Simulation summary

When Sn₃O₄ (space group No. 14) is calculated with AK13, the calculated minimum direct band gap is 2.808 eV. When Al₂TiO₅ (space group No. 58) (at 10 GPa) is calculated with hybrid DFT (HSE06), the calculated minimum direct band gap is 5.647 eV. We ran hybrid DFT (HSE06) on CdPb3Se2Te2 (space group R3m) and found that its calculated minimum direct band gap is 1.122 eV. We ran hybrid DFT (HSE06) on Pb₃Cd₂S₅ (space group No. 139) (+1.5% biaxial strain in the (100) plane, other dimensions held) and found that its calculated minimum direct band gap is 1.294 eV, its harmonic mean of the directional hole effective masses is 0.272 m0, its total energy per atom referenced to zero strain is 4.674 meV per atom and its mean biaxial stress (tension positive) is 1.973 GPa. When YbI₂ (space group No. 58) (+5.4% shear strain between [001] and [100]) is calculated with r2SCANh (remark: 4f levels left out), the calculated minimum direct band gap is 4.696 eV and the median photon energy of the optical transitions is 8.014 eV. When C6H6N2OS2 (space group P21) is calculated with DD-PBE0, the calculated minimum direct band gap is 3.864 eV. We ran HSE12s on Sr₂Ca₄SeTe₅ (space group No. 12) (-1% uniaxial strain along [010]) and found that its calculated minimum direct band gap is 3.040 eV. When ScAl₃C₃ (space group No. 194) is calculated with r2SCAN+rVV10, the calculated minimum direct band gap is 1.713 eV. When CaAu2GeS2Se2 (space group C2) (+2.4% biaxial strain in the (100) plane) is calculated with r2SCAN+D3(BJ), the calculated minimum direct band gap is 1.259 eV. When ZnSnGePAs (space group No. 1) (-1% biaxial strain in the (001) plane) is calculated with hybrid DFT (HSE06), the calculated minimum direct band gap is 0.673 eV. When PbSnTeSe (space group Pmm2) (-1.5% uniaxial strain along [100], other dimensions held) is calculated with hybrid DFT (HSE06), the calculated minimum direct band gap is 0.221 eV, the total energy per atom referenced to zero strain is 1.644 meV per atom and the uniaxial stress (+ tensile, − compressive) is -1.125 GPa. When C₈H₂₆Al₂N₄ (space group No. 2) is calculated with DD-PBE0, the calculated minimum direct band gap is 7.048 eV. When BePb₃S₂Se₂ (space group No. 160) is calculated with PBE0, the calculated minimum direct band gap is 2.889 eV. When cubic BaTiO₃ (space group No. 221) is calculated with hybrid DFT (HSE06), the calculated minimum direct band gap is 3.325 eV. Experimentally, it has a band gap of 3.41 eV (thermal gap from high-temperature equilibrium conductivity (above 600 C), conductivity minimum vs PO2). We ran hybrid DFT (HSE06) on beta-cristobalite SiO₂ (space group No. 122) (-2.4% biaxial strain in the (100) plane) and found that its calculated minimum direct band gap is 7.820 eV, its total energy per atom referenced to zero strain is 6.459 meV per atom and its mean biaxial stress (tension positive) is -2.576 GPa. In the lab, unstrained SiO2 (P42/mnm) shows an optical gap of 8.75 eV (single crystal, 290 K, optical absorption threshold). We ran HSE06+D3 on beta-GaSe (space group No. 194) (+2% uniaxial strain along [11-20], other dimensions held) and found that its calculated minimum direct band gap is 1.725 eV, its total energy per atom referenced to zero strain is 3.179 meV per atom and its uniaxial stress (+ tensile, − compressive) is 1.895 GPa. In experiments on unstrained GaSe (P63/mmc), the smallest direct gap is 1.97 eV (powder, diffuse reflectance). We ran hybrid DFT (HSE06) on KTlCdSnS₄ (space group No. 23) and found that its calculated minimum direct band gap is 3.573 eV. When PtSe₂ (space group No. 14) is calculated with rev-vdW-DF2, the calculated minimum direct band gap is 0.852 eV. When CSe₂ (space group No. 136) (at 6 GPa) is calculated with B3LYP, the calculated minimum direct band gap is 2.643 eV. When Ag3P11 (space group Cm) (-1.5% biaxial strain in the (001) plane) is calculated with PBE0, the calculated minimum direct band gap is 2.586 eV. We ran GW (G0W0@PBE) on cubic LaAlO3 (space group Pm-3m) and found that its calculated minimum direct band gap is 4.958 eV. As measured, LaAlO3 (perovskite, R-3c) has a band gap of 5.6 eV. When HfZr₂Ti₂O₁₀ (space group No. 160) is calculated with hybrid DFT (HSE06), the calculated minimum direct band gap is 3.327 eV. When MgZn₂O₃ (space group No. 164) (-0.8% biaxial strain in the (0001) plane) is calculated with hybrid DFT (HSE06), the calculated minimum direct band gap is 3.361 eV, the total energy per atom referenced to zero strain is 1.545 meV per atom and the mean biaxial stress (tension positive) is -3.031 GPa. In experiments on MgZn2O3 (alloy, P63mc), the band gap is 3.99 eV (film, optical transmission). When Cs2AgAuCl6 (space group I4/mmm) is calculated with DFT-LDA (remark: doubtful: the gap is so narrow that the bands may be crossed or inverted), the calculated minimum direct band gap is 0.161 eV.